Ta$_{2}$PdS$_{6}$, two-dimensional (2D) nanosheet; GGA-PBE; theoretical energy band gap: 0.00 eV
chalcopyrite copper indium diselenide in I$\bar{4}$2d, (110)-oriented surface, slab thickness = 8.3 Å; GGA-PBE; theoretical energy band gap: 0.61 eV; vs measured: bulk CuInSe2 (chalcopyrite, I-42d): band gap = 1.02 eV (approximate)
ordered Mg$_{0.5}$Zn$_{0.5}$O in Pmc2$_{1}$, (010)-oriented surface, slab thickness = 5.7 Å; revPBE+D3(BJ); theoretical energy band gap: 2.58 eV; vs measured: Mg0.5Zn0.5O (alloy): band gap = 4.5 eV (film)
Rb$_{4}$MoSe$_{4}$ in P$\bar{4}$3m; GGA-PBEsol; theoretical energy band gap: 0.22 eV
tetragonal germania; GGA-PBEsol; theoretical energy band gap: 0.92 eV; vs measured: band gap = 4.6 eV (rutile, single crystal, spectroscopic ellipsometry)
NbTiS$_{4}$ in Pmn2$_{1}$; GFN1-xTB (tight binding) (remark: doubtful: it relaxed to a cell whose proportions differ from the given one's by over 8%); theoretical energy band gap: 0.00 eV
1T-hafnium diselenide in P$\bar{3}$m1, two-dimensional (2D) nanosheet, 1 layer thick; LDA (VWN); theoretical energy band gap: 0.40 eV; vs measured: bulk HfSe2 (P-3m1): band gap = 1.13 eV
fluorite-type PtSn$_{2}$ in Fm$\bar{3}$m; MS2; theoretical energy band gap: 0.00 eV
CdI2-type hafnium disulphide, two-dimensional (2D) nanosheet, 1 layer thick; PBE0@PBE; theoretical energy band gap: 2.80 eV; vs measured: bulk HfS2 (P-3m1): band gap = 2.0 eV (indirect)
MnZnPd2 in Pmmm; RPBE; theoretical energy band gap: 0.00 eV
ordered Hf$_{0.8}$Zr$_{0.2}$Se$_{2}$ in C2/m; HSE06@PBE; theoretical energy band gap: 1.22 eV
cadmium metasilicate in C2/m, (100)-oriented surface, slab thickness = 6.7 Å; GGA-PBE; theoretical energy band gap: 2.29 eV; vs measured: bulk CdSiO3 (P21/c): band gap = 5.1 eV (powder, 10 K, synchrotron UV-VUV luminescence excitation edge)